DFT results

Mn₃CoPdNi (space group P4mm, #99) by DFT (PBE) -> electronic density of states near the Fermi level (within about 0.2 eV) 0.483 states/eV per atom, electron spin polarization in an energy window around EF 10.23 %, largest single-site spin moment (m_max) 3.731 μB
ordered Sn₀.₃₇₅Si₀.₆₂₅ (space group Cmm2, #35), uniaxially strained by -2% along [100] by PET-OMat-S (machine-learned potential) -> atomic volume 25.4 Å3/atom
W7Nb (space group P-4m2), +1.6% uniaxial strain along [100], other dimensions held by DFT (PBE) -> theoretical bandgap energy 0.00 eV
InAl₃AsSb₃ (space group R3m, #160) by SevenNet-l3i5 (machine-learned potential) (remark: without LO-TO splitting) -> highest-frequency Γ mode without LO–TO splitting 305 cm^-1
AuMnS₂ (space group R-3m, #166) by PET-OMat-S (machine-learned potential) -> modulus of rigidity (Hill average) 34.94 GPa, VRH Young's modulus 92.15 GPa, C11 107.7 GPa, C12 33.52 GPa, C13 81.20 GPa, C33 286.2 GPa
silicon diselenide (space group Ibam, #72), uniaxially strained by -2.4% along [001] by PBE+D3(BJ) -> longest Se–neighbour distance in the first coordination sphere 2.292 Å, average Poisson strain 0.345 %
ordered Mg₀.₅Cd₂.₅As₂ (space group P-42m, #111) by DFT (PBE) -> a 6.417 Å, lattice parameter c 6.432 Å, calculated density 5.555 g/cm³, average nearest-neighbour interatomic distance 2.759 Å
MgCd₂ZnO₄ (space group P3m1, #156), under biaxial strain of -4.5% in the (0001) plane, other dimensions fixed by DFT (PBEsol) -> elastic strain energy 44.87 meV atom⁻¹, average of the two in-plane principal stresses (tension taken as positive) -12.20 GPa
HfMoC₂ (space group R-3m, #166) by r2SCAN+rVV10 -> electronic density of states near the Fermi level (within about 0.2 eV) 0.291 states/eV per atom, Fermi velocity averaged over the Fermi surface 5.478 10⁵ m/s
La₃AgSiS₇ (space group P6₃, #173), under biaxial strain of -1.5% in the (0001) plane, other dimensions fixed by HSE06 hybrid DFT -> theoretical min. direct gap 3.091 eV
ordered AgCl₀.₂₅I₀.₇₅ (space group P3m1, #156) by PBE+D3 -> theoretical min. direct gap 1.115 eV
ScCu2InO4 (space group P-3m1) by DFT (PBEsol) (remark: doubtful) -> directionally averaged hole effective mass (harmonic mean) 2.342 m_0
wurtzite boron phosphide, uniaxially strained by -1.5% along [11-20] by GFN1-xTB (tight binding) -> atomic volume 11.9 Å3/atom [experimental value: unstrained BP (F-43m): volume 11.68 Å³/atom (diffraction)]
TiWAl₆ (space group P4/mmm, #123) by DFT (PBEsol) -> C33 277.2 GPa, C44 106.0 GPa, Voigt-Reuss-Hill Poisson ratio ν_VRH 0.204, longitudinal sound speed in the polycrystalline material 6.958 km/s, transverse wave speed cT in a polycrystalline solid 4.243 km/s, elastic-constant Debye temperature TD 564.6 K
NiCu2 (space group Fm-3m) by DFT (PBEsol) -> bulk modulus K 136 GPa
Mg2Si (space group Fm-3m) by DFT (PBEsol) -> a 6.326 Å, calculated density 2.013 g/cm³, average nearest-neighbour interatomic distance 2.739 Å [experimental value: a = 6.39 Å (β, cubic, precipitate phase in Al-Mg-Si alloys), density 1.94 g/cm³ (300 K)]